{"compound": "tetragonal BaNa2Y", "space_group": "P4/mmm", "method": "r2SCAN+SOC", "theoretical band gap [eV]": 0.00}
{"compound": "Ti3Cu3SiGe2", "space_group": "P-62m", "method": "PBEsol", "compression modulus [GPa]": 154}
{"compound": "Cs2AgCl7", "space_group": "I4/mmm", "method": "LDA", "cell volume per atom [Å3/atom]": 27.1}
{"compound": "tetragonal LaCoAl5", "space_group": "P4/mmm", "method": "MACE-MPA-0 (machine-learned potential)", "formation energy per atom [eV per atom]": -0.39}
{"compound": "trigonal Ca2SCl2", "space_group": "P-3m1", "method": "PBEsol+D3(BJ)", "theoretical lowest direct band-gap energy E_dir [eV]": 4.107}
{"compound": "Ti3MnAu8", "space_group": "Immm", "method": "PBEsol", "remark": "doubtful: it relaxed to a cell whose proportions differ from the given one's by over 8%", "compression modulus [GPa]": 169}
{"compound": "trigonal YSc3In2N6", "space_group": "P3m1", "system": "+4.5% biaxial strain in the (10-10) plane", "method": "PET-OMat-S (machine-learned potential)", "min. optical phonon freq. at Γ (imag. as negative) [cm⁻¹]": 41.37}
{"compound": "tetragonal Hf2ZrGeO8", "space_group": "I-4", "method": "HSE06", "mixing enthalpy with respect to I-42m Zr3GeO8 and I-42m Hf3GeO8 [meV/atom]": -0.982}
{"compound": "cubic Fr2TlInBr6", "space_group": "Fm-3m", "method": "PBEsol+D3(BJ)-ATM+SOC", "compression modulus [GPa]": 22}
{"compound": "trigonal BaMgBiH", "space_group": "P3m1", "method": "MACE-MPA-0 (machine-learned potential)", "cell volume per atom [Å3/atom]": 27.4}
{"compound": "cubic Mg6ZrO8", "space_group": "Fm-3m", "method": "PBEsol", "cell volume per atom [Å3/atom]": 10.5}
{"compound": "tetragonal TiWGeSi3", "space_group": "P4mm", "method": "PBEsol", "resistivity–mean free path product in the basal plane [10⁻¹⁶ Ω m²]": 12.44, "ρλ along the c-axis [10⁻¹⁶ Ω m²]": 20.46, "polycrystalline Poisson's ratio ν (Hill average)": 0.196, "longitudinal wave velocity of the polycrystalline aggregate [km/s]": 6.835, "shear sound speed (polycrystalline) [km/s]": 4.205, "Debye temperature ΘD from the average sound velocity [K]": 573.3}
{"compound": "orthorhombic Bi2ZrO5", "space_group": "Cmc21", "method": "r2SCAN", "compression modulus [GPa]": 31}
{"compound": "Ti3In", "space_group": "P4/mmm", "method": "r2SCAN", "formation energy per atom [eV per atom]": -0.14}
{"compound": "BaSrSc4In2Ga2", "space_group": "Amm2", "method": "HISS", "cell volume per atom [Å3/atom]": 28.5}
{"compound": "cubic LiTaRuSi", "space_group": "F-43m", "method": "RPA@r2SCAN", "formation energy per atom [eV per atom]": -0.49}
{"compound": "Ge3S5Se", "space_group": "Cm", "system": "+1% biaxial strain in the (001) plane", "method": "HSE06", "theoretical band gap [eV]": 0.97}
{"compound": "hexagonal LiZnP", "space_group": "P63mc", "method": "PET-OMAD-S (machine-learned potential)", "remark": "without LO-TO splitting", "highest phonon wavenumber at q = 0 (without LO–TO splitting) [cm⁻¹]": 340, "experiment": "LiZnP (F-43m): highest zone-centre phonon 363 cm⁻¹ (Raman scattering)"}
{"compound": "trigonal WTiSiC3", "space_group": "P3m1", "method": "HSE06", "formation energy per atom [eV per atom]": 0.12}
{"compound": "Zr2Pt2GaAs", "space_group": "I-42d", "method": "r2SCAN", "cell volume per atom [Å3/atom]": 19.7}
{"compound": "tetragonal TaRu5Si4", "space_group": "P4/mmm", "system": "-1.5% biaxial strain in the (110) plane", "method": "r2SCAN", "a-axis length [Å]": 2.914, "unit-cell edge length c [Å]": 15.09, "calculated density [g/cc]": 10.36, "mean nearest-neighbour (NN) spacing [Å]": 2.482, "d_min(Ru–first shell) [Å]": 2.428, "longest Ru–X distance (X = first-shell neighbor) [Å]": 2.914}
{"compound": "orthorhombic MgGe2O5", "space_group": "Cmcm", "method": "PBEsol", "one-third of the trace of the high-frequency dielectric tensor": 3.870, "orientationally averaged refractive index in the long-wavelength limit": 1.967}
{"compound": "tetragonal Na2LiInI4", "space_group": "I4/mmm", "method": "PBEsol", "orientationally averaged effective hole mass (harmonic average) [m₀]": 0.205, "polycrystalline shear modulus in the Voigt-Reuss-Hill approximation [GPa]": 8.66, "Hill Young's modulus EH [GPa]": 22.38, "elastic modulus C11 [GPa]": 38.63, "elastic modulus C12 [GPa]": 5.01}
{"compound": "rhombohedral TiNb4", "space_group": "R-3m", "method": "MACE-MPA-0 (machine-learned potential)", "remark": "without LO-TO splitting", "highest phonon wavenumber at q = 0 (without LO–TO splitting) [cm⁻¹]": 199}